At the B3LYP level, Te2Se (P63mc) (started as Cmc21) shows a calculated band gap of 1.26 eV.
According to PET-MAD-S 1.6+D3(BJ) (machine-learned potential), LiH2I (P21/m) (+1.5% biaxial strain in the (001) plane, other dimensions held) has a strain energy per atom of 1.073 meV/atom and a mean in-plane stress (negative in compression) of 0.575 GPa.
At the AM05 level, ScAu6Zn (Cm) shows an electronic DOS in a window of about ±0.4 eV centered on the Fermi energy of 0.467 states/eV per atom.
According to PBEsol, Fe5Ga2Ge (I4/mmm) has an electronic DOS in a window of about ±0.2 eV centered on the Fermi energy of 0.961 states/eV per atom, a spin polarisation near the Fermi level of -32.70 % and a largest atomic spin magnetic moment of 2.277 μ_B.
According to HSE06, Ta3Co4Ge2Si2 (Immm) (using the Zr3Co4Ge2Si2 cell parameters) has a calculated band gap of 0.00 eV.
At the r2SCAN+rVV10 level, C4H5NO4S (P-1) (+4.5% (001) biaxial strain) shows a volume per atom of 10.2 Å^3/atom. In the lab, unstrained C4H5NO4S (P-1) shows a volume of 10.29 Å³/atom (150 K, diffraction).
At the r2SCAN+D3(BJ) level, CuAsO4 (C2/m) shows a unit cell dimension a of 9.237 angstrom, a b of 2.719 angstrom, a unit-cell parameter c of 5.923 angstrom, a theoretical density of 5.345 g cm⁻³, a nearest-neighbor distance averaged over all atoms of 1.823 angstrom and a lattice angle β of the conventional cell of 122.3 deg.
At the PBEsol+DMFT level, RuCrCoGa (F-43m) shows a maximum long-time d-shell magnetic moment in the paramagnetic phase of 2.165 μ_B and a maximum equal-time d-shell moment of 2.766 μ_B.
At the HSE06+D3 level, helium (He) (P6_3/mmc) (P = 1.5 GPa) shows a calculated minimum vertical band gap of 21.36 eV.
According to evGW@r2SCAN, K3In2Br5 (I4/mmm) (ε_biax = -3.6% in the (100) plane, all other strains zero) has a calculated band gap of 2.90 eV.
At the HSE06+D3(BJ) level, AsS2 (P-3m1) shows a volume per atom of 18.8 Å^3/atom.
At the PBEsol level, SnReSSe3 (Pm) shows an electronic DOS in a window of about ±0.2 eV centered on the Fermi energy of 0.591 states/eV per atom, a spin polarisation near the Fermi level of 31.04 % and a largest atomic spin magnetic moment of 0.836 μ_B.
According to PBEsol, Y3ScGa4 (Im-3m) has an electronic DOS in a window of about ±0.2 eV centered on the Fermi energy of 0.419 states/eV per atom.
At the optB88-vdW level, MoSTe (P63mc) shows a calculated minimum vertical band gap of 1.280 eV.
At the PBEsol level, PdPtNi2Ge2 (P4mm) shows a calculated band gap of 0.00 eV.
According to r2SCAN+D3(BJ), LiSc2BiO6 (R3) (ordering with R3 symmetry, 25% of pairs unlike) has a calculated band gap of 2.70 eV.